Experimentally, CdTe (F-43m) has a volume of 34.01 Å³/atom (diffraction). r²SCAN+rVV10 predicts that CdTe (P4/nmm) has an atomic volume of 31.1 Å^3/atom.
r²SCAN gives BaTh2W6Si6C3 (P4/mmm) an atomic volume of 16.5 Å^3/atom.
r²SCAN+U predicts that PbVO4 (Pnnm) has an atomic volume of 15.9 Å^3/atom.
HSEsol gives Ag2MgGeSe4 (I-4) an atomic volume of 25.1 Å^3/atom.
r²SCAN gives PrMgCo4 (F-43m) an atomic volume of 15.1 Å^3/atom.
r²SCAN predicts that NaAg3Bi3AuCr16O56 (I4) has an atomic volume of 14.6 Å^3/atom.
r²SCAN predicts that NaLiNi2Ga3 (R3m) has an atomic volume of 15.3 Å^3/atom.
r²SCAN gives Rb3Y18Sn4Se17 (Cm) an atomic volume of 27.2 Å^3/atom.
r²SCAN gives LiVO2 (Fd-3m) an atomic volume of 8.7 Å^3/atom.
r²SCAN predicts that Ba4ScZr2TaO12 (I4/mmm) has an atomic volume of 14.4 Å^3/atom.
Experiment gives SrBe3O4 (P-62c) a volume of 10.21 Å³/atom (diffraction). r²SCAN gives SrBe3O4 (P-62c) an atomic volume of 10.2 Å^3/atom.
r²SCAN gives W2MoAu2Si5 (Pmmn) an atomic volume of 14.5 Å^3/atom.